compound; symmetry; experimental value; method; remark; volume [Å³/atom]
orthorhombic strontium zirconium oxide; Pnma; volume 13.79 Å³/atom (diffraction); rigid-ion Morse (force field); -; 14.0
S2 Sb2 Sn1 Te2; R-3m; -; DFT (PBEsol); -; 26.2
Ba2 P1; R-3m; -; DFT (PBEsol); -; 48.2
Ag1 W4; Fmmm; -; DFT (PBE); -; 16.4
GaTe; I4/mcm; GaTe (C2/m): volume 29.94 Å³/atom (diffraction); r2SCAN meta-GGA; -; 28.6
cubic perovskite sodium trifluorozincate; -; NaZnF3 (Pnma): volume 11.72 Å³/atom (293 K, diffraction); SCAN; -; 12.6
O8 Si1 Sn3; Cmmm; -; DFT-LDA; -; 10.6
In3 Ru1; P4_2/mnm; -; DFT (PBE); -; 23.0
Ba5P4; Pnma; volume 32.10 Å³/atom (diffraction); CHGNet 0.3.0+D3(BJ) (machine-learned potential); doubtful; 31.8
Cd4 Hg2 S5 Se1; P3m1; -; Stillinger-Weber (force field); -; 25.4
Hf1 O8 Si1 Sn1 Ti1; I-4m2; -; PBE+U+D3(BJ)-ATM; -; 11.5
B1 lanthanum mononitride; -; volume 18.62 Å³/atom (diffraction); DFT (PBE); -; 18.7